DFT results

Task: estimate the HSE06 result for orthorhombic Bi2CaO5 [Pbca].
Answer: theoretical E_g (direct) 1.68 eV, theoretical E_gap with SO coupling 1.70 eV and theoretical minimum direct band gap with spin-orbit coupling 1.70 eV

Q: What does HSE06 give for rhombohedral ordered CdTe0.25S0.75 [R3m]?
A: The theoretical E_g (direct) is 0.67 eV, the theoretical E_gap with SO coupling is 0.36 eV and the theoretical minimum direct band gap with spin-orbit coupling is 0.36 eV.

Task: estimate the HSE06 result for tetragonal ZrCrF6 [I4/mmm].
Answer: theoretical E_g (direct) 3.83 eV

Q: What does HSE06 give for GaKSi3O8 feldspar [P-1]?
A: The theoretical E_g (direct) is 6.56 eV and the theoretical E_gap with SO coupling is 6.52 eV.

Q: What does HSE06 give for rhombohedral MgAgF3 [R-3]?
A: The theoretical E_g (direct) is 3.99 eV and the theoretical E_gap with SO coupling is 3.91 eV.

Q: What does HSE06 give for monoclinic Os2Ac3O10 [C2/m]?
A: The theoretical E_g (direct) is 1.05 eV.

Q: What does HSE06 give for monoclinic CH8AsN3O4 [P2_1/c]?
A: The theoretical E_g (direct) is 5.76 eV and the theoretical E_gap with SO coupling is 5.74 eV.

Q: What does HSE06 give for tetragonal AcBaRb2F8 [I-4m2]?
A: The theoretical E_g (direct) is 0.20 eV.

Q: What does r²SCAN+rVV10 give for C22H28Cd3N2O14P2 [P-1]?
A: The theoretical E_g (direct) is 3.75 eV.

Q: What does r2SCAN give for rhombohedral PtCdBi2O6 [R3]?
A: The theoretical E_g (direct) is 1.25 eV and the theoretical E_gap with SO coupling is 1.19 eV.

Task: estimate the HSE06 result for trigonal AgLiGeF6 [P-31c].
Answer: theoretical E_g (direct) 4.62 eV and theoretical E_gap with SO coupling 4.52 eV

Q: What does HSE06 give for rhombohedral Mg3PbCl8 [R-3m]?
A: The theoretical E_g (direct) is 5.32 eV, the theoretical E_gap with SO coupling is 4.20 eV and the theoretical minimum direct band gap with spin-orbit coupling is 4.67 eV.

Q: What does GW (G₀W₀@r²SCAN) give for wurtz-stannite CdAg2SiS4?
A: The theoretical E_g (direct) is 2.38 eV, the Z_VBM is 0.77, the QP weight at the CBM is 0.81, the theoretical E_gap with SO coupling is 2.37 eV and the theoretical minimum direct band gap with spin-orbit coupling is 2.37 eV.
Experimentally, it has a band gap of 2.56 eV (powder, diffuse reflectance).

Task: estimate the HSE06 result for triclinic MnTlLi2Cl6 [P-1].
Answer: theoretical E_g (direct) 1.28 eV and theoretical E_gap with SO coupling 1.12 eV

Q: What does r²SCAN+U give for triclinic Cu3BrF4 [P-1]?
A: The theoretical E_g (direct) is 0.34 eV.

Task: estimate the HSE06 result for K3PO4 [Pnma].
Answer: theoretical E_g (direct) 5.82 eV and theoretical E_gap with SO coupling 5.82 eV

Q: What does HSE06 give for NaLi2Mg2SbO6 [C2/m]?
A: The theoretical E_g (direct) is 5.65 eV, the theoretical E_gap with SO coupling is 5.49 eV and the theoretical minimum direct band gap with spin-orbit coupling is 5.64 eV.

Task: estimate the HSE06 result for MnPaPu2O8 [P-1].
Answer: theoretical E_g (direct) 2.72 eV

Task: estimate the HSE06 result for triclinic C22H16N6O10Zn [P-1].
Answer: theoretical E_g (direct) 3.32 eV and theoretical E_gap with SO coupling 3.22 eV

Task: estimate the HSE06 result for cubic InBiFr2I6 [Fm-3m].
Answer: theoretical E_g (direct) 0.44 eV, theoretical E_gap with SO coupling 0.32 eV and theoretical minimum direct band gap with spin-orbit coupling 0.32 eV

Task: estimate the HSE06 result for monoclinic NbCoSr3O7 [Cm].
Answer: theoretical E_g (direct) 1.99 eV

Q: What does HSE06 give for MoNaCs2Cl6 double perovskite?
A: The theoretical E_g (direct) is 3.61 eV.

Q: What does HSE06 give for Ag2Cd3Cl8 [C2/m]?
A: The theoretical E_g (direct) is 3.91 eV and the theoretical E_gap with SO coupling is 3.84 eV.

Q: What does HSE06 give for triclinic Ti5Fe7O18 [P1]?
A: The theoretical E_g (direct) is 1.45 eV.

Q: What does HSE06 give for tetragonal CoAt2 [I-42d]?
A: The theoretical E_g (direct) is 2.91 eV and the theoretical E_gap with SO coupling is 2.35 eV.

Task: estimate the HSE06 result for monoclinic C4H10Cl2FeN2 [C2/c].
Answer: theoretical E_g (direct) 3.75 eV

Task: estimate the HSE06 result for monoclinic SmPr2Rb3O6 [C2/m] (remark: 4f levels left out).
Answer: theoretical E_g (direct) 4.88 eV

Q: What does HSE06 give for Ca7SCl12 [R-3]?
A: The theoretical E_g (direct) is 6.09 eV and the theoretical E_gap with SO coupling is 6.04 eV.

Q: What does HSE06 give for rhombohedral MnCrTiP3O12 [R3c]?
A: The theoretical E_g (direct) is 3.81 eV.

Task: estimate the HSE06 result for monoclinic Mo2Na5F13 [C2/m].
Answer: theoretical E_g (direct) 3.97 eV

Q: What does HSE06 give for monoclinic PaLi2Rb2S4 [C2/m]?
A: The theoretical E_g (direct) is 2.16 eV.

Q: What does HSE06 give for AgBiPdF6 [P42nm]?
A: The theoretical E_g (direct) is 3.08 eV.